Computed values

## TaSbO3 (space group C2/m)
HSE06 results
computed Eg (direct): 1.57 eV

## InS (indium sulfide) (space group Pnnm)
PBE results
computed Eg (direct): 1.68 eV
measured: smallest direct gap 2.58 eV (orthorhombic, single crystal, 10 K, optical absorption)

## K3AlV2O8 (potassium aluminum vanadium oxide) (space group P-3m1)
HSE06 results
computed Eg (direct): 4.95 eV

## Rb2KFeF5 (space group P-421m)
r2SCAN+U results
computed Eg (direct): 2.79 eV

## KYO2 (potassium yttrium oxide) (space group R-3m)
HSE06 results
computed Eg (direct): 5.81 eV

## KBaSb (potassium barium antimonide) (space group F-43m)
HSE06 results
computed Eg (direct): 1.94 eV

## tetragonal Rb2KScF6
HSE06 results
computed Eg (direct): 8.88 eV

## Cs-Pt-Sn compound Cs4PtSn4 (space group P42/n)
HSE06 results
computed Eg (direct): 0.91 eV

## K2AgAuO4 (space group Amm2)
HSE06 results
computed Eg (direct): 2.76 eV

## wurtzstannite Cu2ZnSiSe4
HSE06 results
computed Eg (direct): 1.73 eV
measured: smallest direct gap 2.35 eV (wurtz-stannite, 300 K)

## Na3BO3 (space group P63/m)
HSE06 results
computed Eg (direct): 4.48 eV

## Ba2MnTeO6 (space group Fm-3m)
HSE06 results
computed Eg (direct): 2.56 eV
ρ_calc: 6.62 g/cm^3

## Rb3TaTe4 (space group P-421c)
PBE results
computed Eg (direct): 1.45 eV

## TlCuW2O8 (thallium copper tungsten oxide) (space group P2)
HSE06 results
computed Eg (direct): 0.78 eV

## EuSO4 (space group F-43m)
r²SCAN results
computed Eg (direct): 1.18 eV

## Cs2GeI4Br2 (space group Imm2)
HSE06 results
computed Eg (direct): 0.42 eV

## InHfF7 (indium hafnium fluoride) (space group Amm2)
HSE06 results
computed Eg (direct): 7.22 eV
ρ_calc: 4.83 g/cm^3
ΔE vs. competing phases: 33 meV/atom

## CsAgH2 (space group I-42d)
r²SCAN results
computed Eg (direct): 2.68 eV

## HoO(OH) (space group Pmn21)
HSE06 results
remark: 4f levels left out
computed Eg (direct): 6.57 eV

## RbKO (rubidium potassium oxide) (space group Pnma)
HSE06 results
computed Eg (direct): 3.75 eV

## ThTiCl8 (thorium titanium chloride) (space group C2)
HSE06 results
computed Eg (direct): 3.55 eV

## TlFeO2 (thallium iron oxide) (space group R32)
HSE06 results
computed Eg (direct): 3.68 eV
ρ_calc: 7.44 g/cm^3

## Th2O2NH (space group P-4m2)
HSE06 results
computed Eg (direct): 4.21 eV

## cotunnite-type CdF2
HSE06 results
computed Eg (direct): 5.09 eV
ρ_calc: 6.70 g/cm^3
ΔE vs. competing phases: 47 meV/atom
measured: CdF2 (Fm-3m): smallest direct gap 8.4 eV, density 6.382 g/cm³ (293 K, given as specific gravity)